Calculated properties

PBEsol predicts that Mo3Au (Pm-3n) has a volume of 15.6 Å³ per atom.
PET-OMat-S (machine-learned potential) gives ordered Cd0.375Zn0.625Se0.5Te0.5 (R3m) a volume of 29.0 Å³ per atom.
r2SCAN predicts that Nb3Ir4Ge4 (Immm) has a volume of 15.9 Å³ per atom.
r2SCAN+rVV10 gives CoCl3 (C2/m) a volume of 19.8 Å³ per atom.
PBEsol gives CaAgTeF (P4/nmm) a shear modulus (Hill average) of 26.21 GPa, a Young's modulus (Hill average) of 68.69 GPa, an elastic constant C11 of 101.8 GPa, an elastic constant C12 of 42.04 GPa and an elastic constant C13 of 45.60 GPa.
r2SCAN+D3(BJ) predicts that C4H20Cl6Ir2O6 (P-1) (uniaxial strain ∥ [100]: -3%) has a volume of 10.8 Å³ per atom.
r2SCAN gives NiZnC4N4 (P42/mcm) a volume of 17.8 Å³ per atom.
AM05 predicts that LaMnIn5 (P4/mmm) (+1% biaxial strain in the (100) plane) has a magnetic moment of 0.39 μB per atom.
HSE06+D3(BJ) predicts that C2H4N2S2 (P21/c) has a theoretical band gap of 3.17 eV.
r2SCAN gives LuB12 (Fm-3m) a volume of 7.9 Å³ per atom.
MS-PBEl gives C5FeTe5 (C2/c) a hole mass (harmonic mean over directions) of 0.591 m_e.
rev-vdW-DF2 predicts that ordered GeS1.5Te0.5 (P3m1) (in the Sn2S3Te lattice) has a density of states within about 0.2 eV of the Fermi level of 0.405 states/eV per atom.
PBEsol gives MgTcF6 (R-3) (at 20 GPa) (remark: doubtful: two programs disagree under PBEsol) a density of states within about 0.2 eV of the Fermi level of 1.789 states/eV per atom.
PET-MAD-S 1.6 (machine-learned potential) gives CsAsH (C2/m) a bulk modulus of 11 GPa.
PET-OMat-S (machine-learned potential) gives PuRh3 (Pm-3m) ((110) plane strained biaxially by +3%) a volume of 17.0 Å³ per atom. In the lab, unstrained PuRh3 (Pm-3m) shows a volume of 16.51 Å³/atom (diffraction).
LDA gives AuNi2Sn2 (Pmma) a formation energy of -0.21 eV per atom.
r2SCANh gives Ag2HfSeO6 (Fm-3m) (in the Ag2HfTeO6 lattice) a theoretical smallest direct gap of 2.160 eV.
Stillinger-Weber (force field) gives Zn3SSeTe (Imm2) (uniaxially strained by +3% along [010], zero transverse strain) an energy relative to the unstrained cell of 9.296 meV/atom and a uniaxial stress, positive in tension of 3.959 GPa.
MS0 predicts that CaO (P63/mmc) has a hole mass (harmonic mean over directions) of 0.887 m_e and a median energy of the optical transitions of 9.143 eV.
HSE06 predicts that ordered La2GeS0.5Se0.5 (Cmmm) (pressurized to 2 GPa) has a density of states within about 0.2 eV of the Fermi level of 0.172 states/eV per atom.
PET-OMat-S (machine-learned potential) predicts that Sn4SiC5 (R3m) (remark: doubtful: it includes the strain energy of another functional's geometry) has a formation energy of 1.22 eV per atom.
r2SCAN gives ScSeS (P-1) a lowest optical phonon at the zone centre (negative if imaginary) of 88.11 cm⁻¹, a mean electronic relative permittivity of 9.993 and a long-wavelength refractive index (mean over directions) of 3.161.
PBEsol gives NpRh2Ge2 (I4/mmm) a theoretical band gap of 0.00 eV.
HSE06 predicts that ordered In0.75Al0.25Sb (P2/m) has a theoretical band gap of 0.00 eV.